Computed values

crystal & space group & method & remark & maximum zone-center phonon frequency (no LO-TO splitting) [cm⁻¹] & measured \\
\hline
rock-salt GaTe & Fm-3m & PET-OMAD-S (machine-learned potential) & without LO-TO splitting & 81 & GaTe (monoclinic layered, C2/m): highest zone-centre phonon = 280 cm⁻¹ (300 K, Raman spectroscopy) \\